First-principles data

Calculations on Gd3Ga5O12 (Ia-3d) with vdW-DF3-opt2 yield a c33 of 263 GPa, a c44 of 82.4 GPa and a c66 of 82.4 GPa. When it is measured, the C44 is 90.2 GPa (garnet, single crystal, 293 K, sample labelled [100]).
Calculations on cubic Laves phase HfZn2 with vdW-DF2 yield a net spin moment of 0.20 μ_B/atom.
With MS2, we obtain for tetragonal Mn3 O8 Ta2 (I4_1/a, #88) a formation energy of -2.29 eV/atom.
Calculations on TbScO3 (Pnma) with PBE+D3 yield a volume per atom of 12.3 Å^3/atom. Measurements on TbScO3 (Pnma) find a volume of 12.39 Å³/atom (diffraction).